Calculated properties

Compound  Symmetry  Case  Method  Remark  Result  experiment
Pd4AgSn  C2/m  (100) surface, 12.6 Å film  r²SCAN+D3(BJ)  -  density of states within about 0.2 eV of the Fermi level 0.422 states/eV per atom  -
SrRhZn  #129  (100) surface plane, 4.5 Å film  r²SCAN+rVV10+SOC  -  surface energy 1.0 J/m2  -
Ta2Ir2AlSb  #122  (110) surface plane, 6.4 Å film  DFT (PBEsol)  -  surface energy 2.4 J/m2  -
Sr2InTaO6  #12  selenium-for-oxygen substitution (3-fold site), 1 in 24  HSE06 hybrid DFT  -  calculated widest gap near the Fermi level 4.421 eV; calculated gap between filled and empty levels 4.421 eV  undoped Sr2InTaO6 (P21/c): band gap 3.84 eV (powder, diffuse reflectance)
Ba2ZnSi3  #69  -  r²SCAN-L  -  density of states within about 0.4 eV of the Fermi level 0.408 states/eV per atom  -
Co2AlGa  #225  -  HSEsol  -  density of states within about 0.4 eV of the Fermi level 0.278 states/eV per atom  -
La2IrIn8  #123  neutral indium self-interstitial, 33-atom cell  r2SCAN meta-GGA  -  largest shift of a host atom 0.883 Å  -
HfSTe  -  Br substituting for S in a sheet, 12.5% Br  DFT-LDA  -  density of states within about 0.4 eV of the Fermi level 0.279 states/eV per atom  -
Ru3Ir2NiAl2  #123  (110) surface plane, 7.7 Å film  r²SCAN+rVV10  -  density of states within about 0.2 eV of the Fermi level 0.994 states/eV per atom  -
ZnGaNO  #26  -  r2SCAN meta-GGA  -  lattice constant a 3.208 Å; lattice constant b 5.606 Å; lattice constant c 5.211 Å  -
Rh2Co3  I4/mmm  -  r2SCAN meta-GGA  -  calculated band gap 0.0 eV  -
PbSn2Te3  Immm  (100) surface, 9.0 Å film  PET-MAD-S 1.6 (machine-learned potential)  -  surface energy 0.2 J/m2  -
Mo5RuPtAl  #25  neutral interstitial hydrogen, 32-atom cell, from the pure elements  r2SCAN meta-GGA  -  defect formation energy 0.6 eV  -
Ag2CO3  #174  boron-for-carbon substitution (site 1 of 3), 1 in 6  DD-r²SCANH  -  calculated gap between filled and empty levels 0.970 eV; largest spin moment on one atom 0.146 μB  -
Sc3Pt2In  #123  (101) surface plane, 12.6 Å film  r2SCAN meta-GGA  -  mean distance to the nearest neighbour 2.752 Å; distance between the film's outermost nuclei 11.29 Å; shortest distance between two atoms 2.578 Å  -
MgCd4ZnTe6  #156  thallium-for-cadmium substitution (site 3 of 4), 1 in 12  DFT (PBEsol)  doubtful  net spin moment of the cell 0.333 μB; largest spin moment on one atom 0.056 μB  -